- NaCl-type sodium iodide, +1% biaxial strain in the (111) plane, other dimensions held: AM05 electron band mass 0.28 m₀
- Ca3Cu2O4Cl2 [I4/mmm], +1% biaxial strain in the (001) plane: LDA theoretical band gap 0.00 eV; vs lab value: unstrained Ca3Cu2O4Cl2 (I4/mmm): band gap 1.4 eV (single crystal, 77 K, scanning tunnelling spectroscopy)
- lutetium gallium oxide LuGaO3 [#194]: PBE0@PBE theoretical lowest direct bandgap 5.028 eV
- HfTiO4 (hafnium titanate) [#11], at 1.5 GPa: GLLB-SC (remark: doubtful) electron band mass 3.52 m₀
- sodium silver oxide NaAgO [#216], +2% biaxial strain in the (001) plane, other dimensions held: PBEsol average nearest-neighbor distance 2.451 angstrom, shortest Na–neighbor distance in the first coordination shell 2.451 angstrom, distance from Na to its farthest first-shell neighbor 2.451 angstrom
- scandium aluminum nitride ScAl3N4 [#8], Cm order with 46% unlike pairs: PBE cell volume per atom 11.6 A^3/atom
- Nb4N5 [I4/m]: r2SCAN average DOS within approximately ±0.2 eV of the Fermi level 0.191 states/eV per atom
- Ge3N4 (germanium(IV) nitride) [#220]: PBE structural energy difference relative to the P63/m form 58.42 meV atom⁻¹
- thallium oxide Tl4O3, sheet, -2% biaxial strain in its plane: HSE06@PBE conduction band minimum below the vacuum level 3.42 eV
- Pt3PdGeSi3 [#6]: PBEsol average DOS within approximately ±0.2 eV of the Fermi level 0.243 states/eV per atom
- lanthanum lutetium titanium oxide LaLuTi2O6 [#123]: PBE ρ 7.043 g cm⁻³, average nearest-neighbor distance 2.099 angstrom, unit-cell parameter a 3.908 angstrom, lattice parameter c 7.807 angstrom, avg. NN distance at the Lu site (12 neighbors) 2.712 angstrom
- In2Ge2O7 [Fd-3m], at 2 GPa: HSE06@PBE theoretical band gap 3.10 eV; vs lab value: In2Ge2O7 (C2/m) at ambient pressure: band gap 4.43 eV
- δ-Ni2Al3: PW91 cell volume per atom 13.9 A^3/atom
- HgCl (mercury(I) chloride) [#139]: r2SCAN+D3(BJ) cell volume per atom 27.2 A^3/atom; vs lab value: volume 27.35 Å³/atom (diffraction)
- intermetallic Mn6GaSn [#187], spins alternating (0001) planes: vdW-DF average DOS within approximately ±0.2 eV of the Fermi level 0.767 states/eV per atom, spin polarization near the Fermi level -11.44 %, largest local spin magnetic moment μ_spin 2.042 μB
- B2 CuZn: PBEsol average DOS within approximately ±0.2 eV of the Fermi level 0.244 states/eV per atom, ⟨vF⟩ 12.93 10⁵ m/s, elastic stiffness c12 132.2 GPa, elastic stiffness c44 98.19 GPa; vs lab value: C12 109.7 GPa (298 K, adiabatic), C44 82.4 GPa (298 K, adiabatic)
- GeSiO4 [#65], +1% biaxial strain in the (100) plane: PBE cell volume per atom 9.0 A^3/atom
- Ni4GeSi3 [#6], -0.8% uniaxial strain along [001]: PBE theoretical band gap 0.00 eV
- intermetallic Co5PdNi4 [#156], -2.25% biaxial strain in the (0001) plane: PBEsol (remark: doubtful) energy relative to the unstrained structure 17.29 meV atom⁻¹
- titanium tungsten carbide Ti3W3C5 [#8]: optB88-vdW average DOS within approximately ±0.4 eV of the Fermi level 0.364 states/eV per atom
- fluorite-type barium chloride: LDA modulus of rigidity (Hill average) 13.72 GPa, Hill-averaged Young's modulus 36.99 GPa, Hill-averaged Poisson ratio 0.348, longitudinal wave speed cL in a polycrystal 3.935 km s⁻¹, aggregate shear-wave velocity VS 1.901 km s⁻¹
- GeS (germanium monosulfide), sheet: HSE06@PBE theoretical lowest direct bandgap 2.642 eV
- rubidium manganese cobalt fluoride Rb2MnCoF6 [#123]: r2SCAN largest local spin magnetic moment μ_spin 4.610 μB
- rock-salt PbTe [Fm-3m], +1% uniaxial strain along [001]: PBE ρ 7.775 g cm⁻³, average nearest-neighbor distance 3.283 angstrom, shortest Te–neighbor distance in the first coordination shell 3.283 angstrom, distance from Te to its farthest first-shell neighbor 3.317 angstrom, mean ε_trans -0.053 %; vs lab value: unstrained PbTe (altaite, Fm-3m): density 8.15 g/cm³ (natural mineral)